[PBEsol] Ba-Zr-Al compound BaZrAl8 (C2/m, no. 12), +1.2% strain applied along the [010] axis: computed energy band gap = 0.00 eV
[rigid-ion Morse (force field)] calcium zinc oxide (Ca5ZnO6) (P-6m2, no. 187): volume per atom = 16.0 A^3/atom
[PBEsol] GaNbO4 (Pmc21): compression modulus = 27 GPa
[GW (G₀W₀@PBE)] wurtzite aluminum nitride, (10-10)-plane biaxial strain: +1%: computed E_g^dir = 5.513 eV; vs observed: unstrained AlN (2H, P63mc): band gap 6.2 eV (direct)
[PET-OMat-S (machine-learned potential)] perovskite potassium zinc fluoride (Pm-3m, no. 221), -2% strain applied along the [001] axis: volume per atom = 14.0 A^3/atom; vs observed: unstrained KZnF3 (Pm-3m): volume 13.29 Å³/atom (diffraction)
[GFN1-xTB (tight binding)] ordered Sn0.5Si0.5 (Pmma, no. 51): volume per atom = 27.2 A^3/atom
[r²SCAN] PtTa4C4Sn (P3m1, no. 156): volume per atom = 15.8 A^3/atom
[r²SCAN] MgPb2SeTe2 (I4mm, no. 107): calculated density = 7.027 g/cm3, mean NN distance = 2.947 Å, unit cell dimension a = 4.437 Å, unit-cell edge length c = 18.55 Å, mean distance d_avg of the 6 nearest atoms from the Mg site = 3.043 Å
[HSE06] Al3B5N8 (Pm, no. 6): computed E_g^dir = 3.603 eV
[PBE] tungsten vanadium oxide (WVO4) (Cmmm, no. 65), -0.5% strain applied along the [010] axis: d_max from O to its first coordination shell = 2.023 Å, avg. transverse strain ε_T = 0.101 %
[PBE0] indium scandium aluminum nitride (In2ScAlN4) (Cm, no. 8), at the lattice parameters of In2GaAlN4: computed E_g^dir = 2.958 eV
[GFN1-xTB (tight binding)] Ge3Si5 (Cmm2), -0.8% uniaxial strain along [010]: frequency of the lowest Γ-point optical mode (negative values denote imaginary frequencies) = 71.81 cm^-1
[PBE+D4] Mg-Li compound Mg7Li (P-6m2, no. 187), (0001)-plane biaxial strain: -1%: volume per atom = 21.7 A^3/atom
[RPBE+D3] kesterite CZTSe (I-4, no. 82): ΔE_f = -0.39 eV/atom; vs observed: formation enthalpy -392 kJ/mol (calorimetry of direct synthesis from the elements)
[r²SCAN] Mg2AsI (R3m, no. 160) (remark: doubtful): hole conductivity effective mass (directional harmonic mean) = 0.403 m_e
[LDA] ordered WSe0.5Te1.5 (P-3m1, no. 164), P-3m1-ordered, unlike-pair fraction 20% (remark: doubtful: it includes the strain energy of another functional's geometry): energy relative to the P3m1 ordering with 20% unlike pairs = 1.284 meV/atom